Simulation summary

At the DFT (LDA) level, cubic perovskite CsYbCl3 (Pm-3m) shows a calculated direct band gap of 0.723 eV.
At the DFT-PBEsol level, WMo3Ru4 (P-6m2) (remark: without LO-TO splitting) shows a highest-frequency Γ mode without LO–TO splitting of 230 cm^-1.
At the HSE06+D3 level, PH<sub>2</sub>F<sub>3</sub> (Cmcm) (at 0.5 GPa) (remark: without LO-TO splitting) shows a highest-frequency Γ mode without LO–TO splitting of 2673 cm^-1.
According to DFT-HSE06, Ag<sub>2</sub>ZnLu<sub>3</sub>Li<sub>3</sub> (P-6) has a volume of 21.4 Å^3/atom.
At the DFT-r2SCAN level, ScAl3N4 (P3m1) shows a length of lattice vector a of 3.195 Å, a c-axis length of 10.28 Å, a calculated density of 3.323 g/cc, a mean nearest-neighbour distance of 1.912 Å, a shortest center-to-vertex distance in the N coordination polyhedron of 1.882 Å and a longest N bond length in the first coordination shell of 2.163 Å.
According to DFT-PBEsol, BeNa<sub>2</sub>GeSe<sub>2</sub>S<sub>2</sub> (C2) has a formation energy from the elements of -0.82 eV per atom.
As measured, unstrained MgTiO3 (R-3) has a band gap of 3.7 eV (298 K). According to DFT-HSE06, geikielite (MgTiO3) (R-3) (-3.6% uniaxial strain along [1-100]) has a calculated VBM–CBM gap of 5.19 eV.
According to PET-MAD-S 1.6+D3(BJ) (machine-learned potential), CdMg<sub>5</sub>O<sub>6</sub> (Amm2) has an isotropic average of the lattice thermal conductivity tensor at 300 K of 16.58 W/m·K and a mean κ<sub>lat</sub> of the monoisotopic crystal at T = 300 K of 17.02 W/m·K.
According to PET-OMat-S (machine-learned potential), GaInAsP (P-4m2) (remark: without LO-TO splitting) has a highest-frequency Γ mode without LO–TO splitting of 326 cm^-1.
In the lab, ZnCu2I4 (I-42m) shows a band gap of 3.1 eV (film, optical absorption). According to GW (G₀W₀@r2SCAN), ZnCu<sub>2</sub>I<sub>4</sub> (I-42m) (-1% uniaxial strain along [100]) has a calculated direct band gap of 2.862 eV.
According to DFT-r2SCAN, monoclinic NbAlO<sub>4</sub> (+2% biaxial strain in the (001) plane, other dimensions held) (remark: without LO-TO splitting) has a highest-frequency Γ mode without LO–TO splitting of 911 cm^-1.
According to DFT (LDA), Ba<sub>3</sub>OS<sub>2</sub> (P-3m1) has a calculated direct band gap of 1.980 eV.
According to DFT (LDA), SnBa<sub>2</sub>S<sub>3</sub> (P-3m1) has a volume of 28.5 Å^3/atom.
According to mBEEF, SrZnCdF6 (P312) (+1% biaxial strain in the (0001) plane) has an E<sub>strained</sub> − E<sub>unstrained</sub> of 1.016 meV/atom and an average of the two in-plane principal stresses (tension taken as positive) of 0.848 GPa.
According to DFT-PBEsol, GaRuSc (Imma) has a volume of 16.1 Å^3/atom.
According to DFT-PBEsol, InGa5N6 (P3m1) has a volume of 12.0 Å^3/atom.